DFT results

formula, space group, system, functional, mean atomic volume [Å3/atom], observed
HfTiFe3Sb2, "Cm, monoclinic", "chemically ordered, R3m", HSE06, 15.1, -
LaCu5, "F-43m, cubic", -, PET-OMAD-S (machine-learned potential), 14.8, -
Bi2Sb2STe5, "R3m, rhombohedral", +2% [11-20] uniaxial strain, rev-vdW-DF2, 32.3, -
PdO2F5, "P1, triclinic", under an applied pressure of 1.5 GPa, r2SCAN+D3(BJ), 11.8, -
Ga3AlN2As2, "Pm, monoclinic", +2% isotropic strain within the (001) plane, PET-OMat-S (machine-learned potential), 17.3, -
Cs2RbAsF6, "Fm-3m, cubic", -, HSE06, 21.4, -
TaNbWMo, "F-43m, cubic", +0.75% [001] uniaxial strain, SevenNet-l3i5 (machine-learned potential), 17.1, -
Zr2VReGe2, "P-4m2, tetragonal", -, PBEsol, 16.6, -
Cr2AgS4, Fd-3m, spins parallel, PBEsol, 17.7, -
aluminum selenide (Al2Se3), "Pna2_1, orthorhombic", -, PET-MAD-S 1.6 (machine-learned potential), 22.1, Al2Se3 (Cc): volume = 24.63 Å³/atom (diffraction)
La4Bi3Te, "P2/c, monoclinic", +1% isotropic strain within the (100) plane, r2SCAN, 36.6, -
Ti3Mo, "Immm, orthorhombic", -, r2SCAN, 16.7, -